- tetragonal Al3Ru2 (I4/mmm, tetragonal), at 600 K: DFT-r2SCAN frequency below which heat is carried (50%) 98 cm-1, frequency below which heat is carried (90%) 205 cm-1
- trigonal AlPtBiO6 (P-31c, trigonal), at 300 K: DFT-r2SCAN lattice thermal conductivity (a) 20 W/(m K), lattice thermal conductivity (b) 20 W/(m K), lattice thermal conductivity (c) 18 W/(m K)
- rhombohedral TaScMg2O6 (R3, rhombohedral): DFT-r2SCAN highest phonon frequency 803 cm-1, highest longitudinal phonon frequency at gamma 799 cm-1, mean phonon frequency 383 cm-1, Debye temperature of the mean phonon frequency 735 K, widest phonon gap 92 cm-1, zero point energy 71.3 meV/atom
- tetragonal lithia (Li2O) (P4_2/mnm, tetragonal): DFT-r2SCAN strongest infrared line 567 cm-1, strongest infrared line's intensity 447 km/mol, total infrared intensity 1350 km/mol, highest polar longitudinal frequency 780 cm-1
- orthorhombic ordered TiGe0.5Si1.5 (C222_1, orthorhombic), Si 2p, reference: silicon, in space group 227: DFT-r2SCAN binding energy from the Fermi level 98.80 eV, binding energy shift 0.01 eV, initial state part of the shift 0.42 eV, screening part of the shift -0.42 eV
- orthorhombic GaLaBaO4 (P2_12_12_1, orthorhombic), at 300 K: DFT-r2SCAN frequency below which heat is carried in 100 nm grains (50%) 51 cm-1, frequency below which heat is carried in 100 nm grains (90%) 202 cm-1
- indium orthovanadate-I, free carriers (electrons): HSE06+SOC Seebeck coefficient at 900 K (doping 1e+18 per cm³) -759 μV/K, Seebeck coefficient at 900 K (doping 1e+19 per cm³) -560 μV/K, Seebeck coefficient at 900 K (doping 1e+20 per cm³) -362 μV/K, Seebeck coefficient at 900 K (doping 1e+21 per cm³) -163 μV/K
- monoclinic Ga2Cu2Se3S (C2, monoclinic): DFT-r2SCAN electronic permittivity 8.91, ionic permittivity 2.42, refractive index 2.99, birefringence 0.034, reflectance below the gap 0.248, electronic polarisability 29.0 Å³ per formula unit
- scheelite-type BaWO4 (I41/a): DFT-r2SCAN thermal expansion at 300 K (a) 6.2 ppm/K, thermal expansion at 300 K (b) 6.2 ppm/K, thermal expansion at 300 K (c) 22.0 ppm/K; vs measured: linear thermal expansion coefficient = 10.95 10⁻⁶/K (single crystal, in the basal plane, 303.15 to 1423.15 K, dilatometry), linear thermal expansion coefficient = 23 10⁻⁶/K (single crystal, along c, 298.15 to 573.15 K)
- hexagonal ZnCuPdMg3Y3 (P-6, hexagonal): DFT-r2SCAN superconducting gap 0.069 meV, London penetration depth 64 nm, coherence length 810 nm, Sommerfeld coefficient with phonon enhancement 23 mJ/(K² mol of formula units), states of both spins at Fermi level 0.76 per eV per atom, plasma energy 3.7 eV
- LaPdBi (F-43m), holes: HSE06+SOC Seebeck coefficient at 600 K (doping 1e+18 per cm³) 47 μV/K, Seebeck coefficient at 600 K (doping 1e+19 per cm³) 164 μV/K, Seebeck coefficient at 600 K (doping 1e+20 per cm³) 102 μV/K
- monoclinic AuYSrSe3 (P2_1/m, monoclinic), free carriers (electrons): HSE06+SOC Seebeck coefficient at 900 K (doping 1e+18 per cm³) -505 μV/K, Seebeck coefficient at 900 K (doping 1e+19 per cm³) -368 μV/K, Seebeck coefficient at 900 K (doping 1e+20 per cm³) -176 μV/K
- hexagonal strontium zinc oxysulfide (SrZnOS) (P6_3mc, hexagonal), at 300 K: DFT-r2SCAN lattice thermal conductivity (a) 6.1 W/(m K), lattice thermal conductivity (b) 6.1 W/(m K), lattice thermal conductivity (c) 5.2 W/(m K)
- Li2CdSiO4 (Pmn21): DFT-r2SCAN rms displacement along one axis at 0 K (Li) 0.079 Å, rms displacement along one axis at 0 K (Cd) 0.040 Å, rms displacement along one axis at 0 K (Si) 0.042 Å, rms displacement along one axis at 0 K (O) 0.056 Å
- orthorhombic dicalcium stannate (Ca2SnO4) (Pbam, orthorhombic), free carriers (electrons): PBEsol on HSE06 bands drift mobility at 300 K (a) 130 cm²/(V s), drift mobility at 300 K (b) 100 cm²/(V s), drift mobility at 300 K (c) 170 cm²/(V s)
- monoclinic Sn2AgAs3 (Cc, monoclinic), at 300 K: r²SCAN+rVV10 frequency below which heat is carried in 100 nm grains (50%) 39 cm-1, frequency below which heat is carried in 100 nm grains (90%) 100 cm-1